DFT results

| Crystal | Space group | Case | Functional | Remark | Result | expt. |
|---|---|---|---|---|---|---|
| CsCaSbCl6 | P312 | - | PBEsol | - | lowest optical phonon frequency at Γ (imaginary shown as negative) 29.71 cm-1 | - |
| NaIO3 | Pnma | (100) surface, 6.4 Å film | LDA | - | conduction band minimum below the vacuum level 3.33 eV | - |
| NbVMo2B4 | Amm2 | Al substituting for B (site 1 of 3), 1 in 12 | r²SCAN | - | substitution energy 2.91 eV | - |
| AcNaTe$_2$ | - | film, in (11$\bar{2}$0) orientation,, roughly 9 Å in thickness, corresponding to a {110} face of the cubic parent | HSE06 | - | IP 4.89 eV | - |
| Cr$_3$K$_2$CsTe$_6$ | C2/m | - | MACE-MPA-0 (machine-learned potential) | - | heat of formation -0.55 eV per atom | - |
| Zr$_3$HfSeTe$_7$ | Pm | As$_{Te}$ (site 5 of 7), 1 of 14 replaced | N12 | - | DOS within ~0.4 eV of E$_F$ 0.305 states/eV per atom | - |
| GeSi11C2 | R3m | O substituting for C (site 1 of 2), 1 in 6 | MACE-MPA-0 (machine-learned potential) | doubtful | substitution energy -3.57 eV | - |
| InAl3P2As2 | Amm2 | - | MS-PBEl | - | V/N 23.3 Å³ per atom | - |
| Pd$_9$Cr$_2$Sc | P4/mmm | V$_{Pd}^{×}$ (site 3 of 4), 48 atoms per supercell, pure elements as reference | r²SCAN | not the ground state | E$_{form}$ 1.58 eV | - |
| RhCaN (110) surface | P4/mmm | d$_{slab}$ = 10.1 Å | BLYP | doubtful: it includes the strain energy of another functional's geometry | surface formation energy 0.60 J/m2 | - |
| YAlO$_3$ (yttrium orthoaluminate) | Imma | - | MACE-MPA-0 (machine-learned potential) | - | G$_{Hill}$ 82.11 GPa; Young's modulus (Voigt–Reuss–Hill average) 213.6 GPa; highest phonon frequency at q = 0 for the cell used in the calculation 742.9 cm-1; ν$_{VRH}$ 0.301; longitudinal wave velocity of the polycrystalline aggregate 7.430 km s⁻¹; isotropic aggregate V$_S$ 3.965 km s⁻¹ | YAlO3 (Pnma): longitudinal speed of sound 8.13 km/s (at room temperature, from the elastic moduli and density); YAlO3 (perovskite structure, Pnma): transverse speed of sound 4.57 km/s (polycrystal) |
| Sn$_2$LaKO$_6$ | I$\bar{4}$2m | - | r²SCAN | - | unit cell dimension a 5.672 angstrom; c-axis lattice parameter 8.260 angstrom; mass density 6.393 g cm⁻³; mean nearest-neighbor separation 2.167 angstrom; Sn–neighbour distance averaged over the 6 closest atoms 2.061 angstrom | - |
| Al$_5$Cu$_2$RuAgNi | Cm | - | r²SCAN | - | Ag–neighbour distance averaged over the 10 closest atoms 2.725 angstrom; Ru–neighbour distance averaged over the 10 closest atoms 2.616 angstrom | - |
| Ga$_2$Pt$_2$Ca (100) surface | P4/nmm | d$_{slab}$ = 4.1 Å | r²SCAN | - | work function Φ 3.76 eV | - |
| In$_3$PAs$_2$ (100) surface | I$\bar{4}$m2 | d$_{slab}$ = 8.5 Å | r2SCAN+rVV10 | doubtful: it includes the strain energy of another functional's geometry | surface formation energy 0.72 J/m2 | - |
| Ir$_5$CoNb$_2$ | I4/mmm | - | r²SCAN | - | V/N 14.4 Å³ per atom | - |
| tetradymite (Bi$_2$Te$_2$S) | - | Si$_{S}$, with 25% silicon | r2SCAN+D3(BJ) | - | unit cell dimension a 4.244 angstrom; c-axis lattice parameter 29.78 angstrom; average of the 6 shortest interatomic distances from the doping site 2.946 angstrom; per-atom volume change ΔV/V$_0$ -2.656 % | - |
| D019 Ir$_3$Mo | - | Rh$_{Mo}$, 1 of 6 replaced | PBEsol | - | DOS within ~0.4 eV of E$_F$ 0.763 states/eV per atom | - |
| TaY$_4$N$_5$ (110) surface | I4 | d$_{slab}$ = 15.8 Å | HSE06 | - | theoretical band gap 0.00 eV | - |
| Pb$_2$MgS$_3$ (11$\bar{2}$0) surface | P$\bar{3}$m1 | d$_{slab}$ = 12.0 Å | r²SCAN | doubtful: the cells may differ in a second way, such as a distortion that only some of them made, so their differences needn't come from the stated change | IP 5.16 eV | - |
| Cu$_9$ScCa$_2$ (100) surface | C2/m | d$_{slab}$ = 4.1 Å | r2SCAN+D3(BJ)-ATM | - | surface formation energy 1.32 J/m2 | - |
| VNbO$_5$ | C2 | - | r²SCAN | - | theoretical widest gap in the density of states around E$_F$ 2.239 eV; theoretical highest occupied to lowest unoccupied eigenvalue gap 2.239 eV | - |
| ZrSSe | Pmn2$_1$ | 2D sheet, 5 layers thick | LDA | - | electron band mass 0.67 m₀ | - |
| FeNa$_4$O$_3$ | Cc | H$_{i}^{×}$, 48-atom supercell | r²SCAN | - | total spin moment per cell 23 Bohr magnetons; largest atomic spin magnetic moment 3.481 Bohr magnetons | - |
| ZnNiPtTi (100) surface | I$\bar{4}$m2 | d$_{slab}$ = 5.7 Å | r²SCAN | - | work function Φ 4.37 eV | - |
| PdPt3Te8 | R-3 | - | r²SCAN | doubtful: differences from other cells or methods may come from unequal k-meshes, smearings or other settings | G$_{Hill}$ 30.29 GPa; Young's modulus (Voigt–Reuss–Hill average) 81.98 GPa; elastic stiffness c11 131.4 GPa; elastic stiffness c12 76.04 GPa; elastic stiffness c13 71.77 GPa; elastic stiffness c33 136.0 GPa | - |
| ZnCu$_7$ | Fm$\bar{3}$m | Zn$_{Cu}^{×}$ (next to 10 Cu and 2 Zn), 32-atom supercell | HSE06 | - | DOS within ~0.4 eV of E$_F$ 0.216 states/eV per atom | - |
| SbP$_5$ (001) surface | P2$_1$/m | d$_{slab}$ = 16.3 Å | HSE06 | doubtful: it includes the strain energy of another functional's geometry | surface formation energy 0.31 J/m2 | - |
| GaAuSc | P$\bar{6}$m2 | V$_{Sc}^{×}$ (site 1 of 2), 36-atom supercell | r2SCAN+SOC | doubtful | DOS within ~0.4 eV of E$_F$ 0.419 states/eV per atom | - |
| Y8FeGa2 | C2/m | (110) surface, 9.5 Å film | r2SCAN+rVV10 | - | work function Φ 3.20 eV | - |
| La2Ag3Cu2 | C2/m | In substituting for Ag (11-fold site), 1 in 12 | MS-PBEl | - | DOS within ~0.4 eV of E$_F$ 0.584 states/eV per atom | - |
| NbS (niobium monosulfide) | P3m1 | Mn$_{Nb}$, 1 of 18 replaced | PBEsol | - | DOS within ~0.4 eV of E$_F$ 0.558 states/eV per atom; spin polarisation near the Fermi level -4.46 %; total spin moment per cell 3.083 Bohr magnetons; largest atomic spin magnetic moment 3.268 Bohr magnetons | - |